compound, space group, case, theory, remark, result, measured
Ge2N2O, Cmc21, (001) in-plane biaxial strain of +1%, MS2, -, computed smallest direct gap 3.098 eV, -
Ge3NbO8, P-4m2, -, MACE-MPA-0 (machine-learned potential), without LO-TO splitting, highest zone-center phonon 678 cm-1, -
Ta2Nb3As5, R-3m, -, r²SCAN, -, formation energy -0.2 eV/atom, -
ordered SnSe1.25S0.75, Cm, -, PBE, -, electron effective mass 0.34 m_e, -
zinc-blende InSb, -, +2.4% [111] uniaxial strain, PET-MAD-S 1.6 (machine-learned potential), -, "energy relative to the unstrained cell 4.554 meV/atom; uniaxial stress, positive in tension 1.692 GPa", -
TaOS, Cmmm, -, PBEsol, -, density of states within about 0.2 eV of the Fermi level 0.484 states/eV per atom, -
KO4Cl, F-43m, -, SevenNet-0+D3(BJ) (machine-learned potential), -, volume 17 Å³/atom, volume = 17.37 Å³/atom (diffraction)
Ta2AgCu3, P3m1, -, SevenNet-0 (machine-learned potential), without LO-TO splitting, highest zone-center phonon 210 cm-1, -
Fe2PtNi, Cmmm, (010) in-plane biaxial strain of +1.5%, PBEsol, -, magnetic moment 1.6 μB/atom, -
Ga2BAs3, P3m1, (0001) in-plane biaxial strain of -1%, PBE, -, volume 20 Å³/atom, -
ordered Sc0.6In0.4N, I4/mmm, (110) in-plane biaxial strain of +1.5%, PBE, -, electron effective mass 0.26 m_e, -
rock-salt HfN, Fm-3m, -, PBE, -, "density of states within about 0.2 eV of the Fermi level 0.311 states/eV per atom; mean Fermi velocity 10.71 10⁵ m/s; Drude plasma energy (mean over directions) 9.149 eV; resistivity times mean free path, ρλ (mean over directions) 6.613 10⁻¹⁶ Ω m²", "HfN (Fm-3m): plasma energy = 8.01 eV (film, 295 K, Drude-Lorentz fit to published optical spectra)"